- LaIn<sub>6</sub> (space group #125), -1.5% uniaxial strain along [100]: DFT (PBEsol) V/N 26.2 Å³ per atom
- PtNi<sub>3</sub>AuZn<sub>3</sub> (space group #115), +1.6% biaxial strain in the (100) plane: PET-OMat-S (machine-learned potential) V/N 13.5 Å³ per atom
- InAl4Sb5 (space group R3m), at 2 GPa: DFT (PBEsol) V/N 29.3 Å³ per atom
- ZnSnN2 (space group P-6m2), +1% uniaxial strain along [1-100]: DFT (PBEsol) V/N 12.8 Å³ per atom
- Na<sub>5</sub>InGe<sub>2</sub> (space group #11), +1.6% uniaxial strain along [100]: DFT (PBEsol) V/N 27.8 Å³ per atom
- Sr<sub>3</sub>ZrTi<sub>2</sub>O<sub>9</sub> (space group #123), +3% biaxial strain in the (001) plane: rigid-ion Morse (force field) V/N 13.5 Å³ per atom
- CdZnO2 (space group P3m1), +0.75% biaxial strain in the (0001) plane: revPBE V/N 15.1 Å³ per atom
- MoAg (space group P4/mmm), +1.2% biaxial strain in the (001) plane: DFT (PBEsol) V/N 15.9 Å³ per atom
- PdPtNi<sub>2</sub>O<sub>4</sub> (space group #12), +1.2% biaxial strain in the (100) plane: MACE-MPA-0 (machine-learned potential) V/N 11.5 Å³ per atom
- AuCuSn (space group I4/mmm): PET-MAD-S 1.6 (machine-learned potential) V/N 18.2 Å³ per atom
- Ca2N (space group R-3m): DFT-LDA V/N 22.3 Å³ per atom [experimental value: volume = 24.02 Å³/atom (298 K, diffraction)]
- ZrVTa<sub>2</sub>Ti<sub>2</sub>C<sub>6</sub> (space group #156), -1% biaxial strain in the (0001) plane: DFT (PBEsol) V/N 10.4 Å³ per atom
- Ga<sub>2</sub>PSb (space group #115): r2SCAN meta-GGA V/N 24.4 Å³ per atom
- MgInAlO4 (space group Imma), -1.5% biaxial strain in the (001) plane: DFT (PBEsol) V/N 11.0 Å³ per atom
- In<sub>6</sub>Sb<sub>5</sub>N (space group #157): MACE-MPA-0 (machine-learned potential) V/N 31.4 Å³ per atom
- Ni2SiAs (space group Pmn21): MACE-MPA-0 (machine-learned potential) V/N 13.2 Å³ per atom
- SrFeCO2 (space group P4/mmm), no spin: DFT (PBE) V/N 11.6 Å³ per atom
- TaZr<sub>2</sub>MoB<sub>8</sub> (space group #47): DFT (PBEsol) V/N 9.4 Å³ per atom
- K<sub>2</sub>PbCuBr<sub>6</sub> (space group #225): SevenNet-0 (machine-learned potential) V/N 34.2 Å³ per atom
- TiSi<sub>2</sub>O<sub>6</sub> (space group #5), -1% biaxial strain in the (001) plane: DFT (PBE) V/N 15.0 Å³ per atom
- BiSbSTe2 (space group R3m), +1% biaxial strain in the (0001) plane: PET-MAD-S 1.6+D3(BJ) (machine-learned potential) V/N 30.8 Å³ per atom
- SrTiNi<sub>2</sub>P<sub>2</sub> (space group #160): PET-OMat-S (machine-learned potential) V/N 17.4 Å³ per atom
- CaBe<sub>2</sub>Sb<sub>2</sub> (space group #164): DFT (PBEsol) V/N 21.6 Å³ per atom
- CaZrPd<sub>4</sub>Bi<sub>2</sub> (space group #166): DFT (PBEsol) V/N 19.7 Å³ per atom
- beta-GaS (space group P63/mmc), -1% biaxial strain in the (0001) plane: PBE+D3(BJ) V/N 21.4 Å³ per atom [experimental value: unstrained GaS (P63/mmc): volume = 21.57 Å³/atom (diffraction)]
- Nb<sub>3</sub>Te<sub>4</sub> (space group #176): vdW-DF V/N 28.0 Å³ per atom [experimental value: volume = 25.69 Å³/atom (diffraction)]
- TaSi<sub>4</sub>C<sub>3</sub>Ge<sub>2</sub> (space group #160): GFN1-xTB (tight binding) V/N 14.5 Å³ per atom
- tripotassium bismuthide (space group #225), at 2 GPa: PET-OMat-S (machine-learned potential) V/N 36.5 Å³ per atom [experimental value: K3Bi (P63/mmc) at ambient pressure: volume = 45.17 Å³/atom (diffraction)]
- Pb<sub>3</sub>HfZr<sub>2</sub>S<sub>9</sub> (space group #65): PET-MAD-S 1.6 (machine-learned potential) V/N 25.2 Å³ per atom
- NiO2 (space group Fd-3m): MACE-MPA-0 (machine-learned potential) V/N 10.4 Å³ per atom
- Ca<sub>2</sub>TiCrO<sub>6</sub> (space group #123), at 12 GPa: DFT (PBE) V/N 10.6 Å³ per atom
- HfMoN2 (space group P-3m1), -1% biaxial strain in the (10-10) plane: DFT (PBE) V/N 10.9 Å³ per atom